First-principles data

Formula & Space group & Case & Theory & Remark & Result & measured \\
\hline
Cd$_3$SSe$_2$ & Imm2, orthorhombic & (100) surface, 8.6-Å-thick slab & DFT (PBE) & - & calculated energy band gap 1.45 eV & - \\
W2S3Se & P3m1 & - & r2SCAN+D3(BJ) & - & a 3.200 angstrom; lattice constant c 25.12 angstrom & - \\
graphite (C) & P63/mmc & sheet, 3 layers & SCAN & - & vacuum work function 4.35 eV & C (graphene, P63/mmc): work function 4.31 eV (monolayer, film, 300 K, scanning Kelvin probe microscopy with gold-calibrated tip) \\
zinc-blende ZnS & - & neutral vacancy on the S sublattice, 32-atom cell, Zn-rich growth conditions & PET-OMat-S (machine-learned potential) & - & formation energy E$_f$ 2.05 eV & - \\
Sb2SSeTe & P21/m & - & DFT (PBEsol) & - & enthalpy of formation -0.21 eV/atom & - \\
aluminium selenide (Al$_2$Se$_3$) & Cc, monoclinic & (010) surface, 13.4-Å-thick slab & DFT (PBEsol) & - & calculated energy band gap 1.90 eV & bulk Al2Se3 (α, monoclinic, Cc): band gap 3.1 eV \\
MnP-type zirconium monotelluride & - & - & DFT (PBEsol) & - & a 7.343 angstrom; unit-cell parameter b 3.733 angstrom; lattice constant c 6.936 angstrom; calculated density 7.644 g/cm^3; average nearest-neighbor distance 2.856 angstrom; minimum atomic pair distance r$_{min}$ 2.856 angstrom & a = 7.391, b = 3.772, c = 6.943 Å (293 K, diffraction, on the paper's own axes) \\
Nb$_4$CN$_4$ & I4/m, tetragonal & - & r2SCAN meta-GGA & doubtful: it includes the strain energy of another functional's geometry & E$_{mix}$ (ref. Nb$_4$N$_5$ and Nb$_4$C$_5$, both I4/m) -14.48 meV atom⁻¹ & - \\
tetragonal LaOCl & P4/nmm & (100) surface, 8.1 Å film & DFT (PBE) & doubtful: it includes the strain energy of another functional's geometry & surface energy per unit area 0.70 J m-2 & - \\
VAu$_4$ & I4/m, tetragonal & - & DFT (PBEsol) & - & magnetic moment per atom 0.42 μB per atom & saturation moment per atom 0.184 μB (Ni4Mo type) \\
BeCdSeTe & P3m1 & Sb substituting for Se, 11.1% Sb & r2SCAN meta-GGA & - & total spin moment m$_s$ of the cell 0.999 Bohr magnetons; largest atomic spin magnetic moment 0.217 Bohr magnetons & - \\
Ge$_3$Si$_3$N$_8$ & Pm, monoclinic & - & DFT (PBE) & - & a 7.872 angstrom; unit-cell parameter b 3.017 angstrom; lattice constant c 7.901 angstrom & - \\
TiHfCN & R3m & Ta substituting for Hf, 1 in 7 & r2SCAN meta-GGA & - & a 3.136 angstrom; lattice constant c 15.33 angstrom; mean distance between the dopant and its 6 nearest neighbours 2.219 angstrom; relative change in volume per atom -0.718 % & - \\
Cd$_2$SSe & P3m1, trigonal & (11$\bar{2}$0) surface, 6.3-Å-thick slab & DFT (PBEsol) & - & surface energy per unit area 0.36 J m-2 & - \\
AuBe & P213 & (001) surface, 11.6 Å film & DFT (PBE) & - & near-Fermi-level density of states (DOS, window half-width ≈ 0.2 eV) 0.196 states/eV per atom & - \\
Pb$_2$SnSTe$_2$ & Cm, monoclinic & - & PET-OMat-S (machine-learned potential) & - & mean atomic volume 32.4 A^3/atom & - \\
CuCd$_2$ScS$_4$ & I$\bar{4}$2m, tetragonal & - & DFT (PBEsol) & - & mean atomic volume 22.4 A^3/atom & - \\
PtCuAl$_4$ & I422, tetragonal & Ru-on-Pt substitution, 1 out of 4 & PET-OMat-S (machine-learned potential) & - & energy of substitution 0.79 eV & - \\
Hf$_2$Sn$_2$Se$_3$S$_5$ & Cm, monoclinic & two-dimensional crystal, 2-layer stack & PET-OMAD-S+D3(BJ) (machine-learned potential) & - & cleavage energy E$_{cl}$ 0.59 J m-2 & - \\
NbSeSBr2 & C2/m & - & PBE+D3(BJ) & - & m$_e$* 1.53 m_e & - \\
wurtzite aluminium phosphide & P6$_3$mc, hexagonal & (10$\bar{1}$0) surface, 10.1-Å-thick slab & HSE06 hybrid DFT & - & calculated energy band gap 2.57 eV & bulk AlP (F-43m): band gap 2.42 eV (298 K) \\
boron nitride (BN) & Fmm2, orthorhombic & two-dimensional crystal, 5-layer stack & HSE06@PBE & - & calculated direct band gap 5.394 eV & BN (hexagonal (layered), P63/mmc): smallest direct gap 6.42 eV (film, 300 K, photocurrent excitation spectroscopy) \\
wurtzite gallium(III) nitride & P6$_3$mc, hexagonal & - & RPBE+D3 & - & calculated direct band gap 1.757 eV & band gap 3.44 eV (wurtzite, 300 K) \\
C$_3$Si$_5$ & R3m, rhombohedral & (11$\bar{2}$0) surface, 4.8-Å-thick slab & DFT (PBE) & - & surface energy per unit area 1.36 J m-2 & - \\
ZnSiCS & - & two-dimensional crystal & DFT (PBE) & doubtful & vacuum work function 3.99 eV & - \\
TaGe2Sb & R3m & (11-20) surface, 7.3 Å film & DFT (PBE) & doubtful: it includes the strain energy of another functional's geometry & surface energy per unit area 0.52 J m-2 & - \\
In$_2$AlGaS$_6$ & P1, triclinic & - & PBE+D3(BJ) & doubtful & direction-averaged hole mass m$_h$ (harmonic mean) 0.934 m_e & - \\
Au3Y3Se4S2 & R3 & - & HSE06 hybrid DFT & - & calculated energy band gap 0.70 eV & - \\
HfTi$_3$Si$_4$ & Pm, monoclinic & neutral vacancy on the Ti sublattice (site 3 of 3), 32 atoms per supercell & DFT (PBEsol) & - & mean outward relaxation of the nearest neighbours around the defect -0.079 angstrom; largest displacement of a host atom 0.121 angstrom & - \\
NiCuAl & P3m1, trigonal & (11$\bar{2}$0) surface, 5.4-Å-thick slab & DFT (PBE) & - & surface energy per unit area 1.42 J m-2 & - \\
Sc$_3$In$_2$GaN$_6$ & R3, rhombohedral & - & DFT (PBE) & - & isotropic aggregate V$_S$ 3.244 km s⁻¹; Θ$_D$ (elastic) 444.3 K & - \\
CsCl-type AgSc & - & (110) surface, 14.4-Å-thick slab & DFT (PBEsol) & - & surface energy per unit area 1.27 J m-2 & - \\